{"compound": "Sn₃O₄ (tin oxide)", "space_group": "P2₁/c", "method": "HSE06+D3", "computed largest eigenvalue gap in the neighborhood of the Fermi level [eV]": 2.553, "computed energy of the lowest unoccupied state relative to the highest occupied state [eV]": 2.553, "experiment": "Sn3O4 (P21/c): band gap 2.61 eV (nanostructure, diffuse reflectance)"}
{"compound": "CsMnBr₃ (cesium manganese bromide)", "space_group": "P6₃/mmc", "system": "neutral Mn vacancy defect (Vac_Mn), 30-atom cell", "method": "DFT (PBEsol)", "remark": "not the ground state", "computed largest eigenvalue gap in the neighborhood of the Fermi level [eV]": 0.782, "computed energy of the lowest unoccupied state relative to the highest occupied state [eV]": 0.000}
{"compound": "CaMg2N2", "space_group": "P-3m1", "system": "Si substituting for N, 1 in 12", "method": "N12", "computed largest eigenvalue gap in the neighborhood of the Fermi level [eV]": 0.940, "computed energy of the lowest unoccupied state relative to the highest occupied state [eV]": 0.000, "experiment": "undoped CaMg2N2 (trigonal P-3m1): band gap 3.2 eV (powder, 300 K, diffuse reflectance)"}
{"compound": "Fr₃LuF₆ (francium lutetium fluoride)", "space_group": "I4/m", "method": "r2SCAN meta-GGA", "computed largest eigenvalue gap in the neighborhood of the Fermi level [eV]": 5.304, "computed energy of the lowest unoccupied state relative to the highest occupied state [eV]": 5.304}